Computed values

GGA-PBEsol predicts that tetragonal BaSrIrO4 (barium strontium iridium oxide) (I4mm, tetragonal) (+1.5% shear deformation between [110] and [001]) has a computed band gap of 0.00 eV.

B3PW91 predicts that wurtzite lithium bromide (-1.5% uniaxial strain parallel to [1-100]) has a computed band gap of 6.63 eV. Experimentally, unstrained LiBr (Fm-3m) has a band gap of 7.6 eV.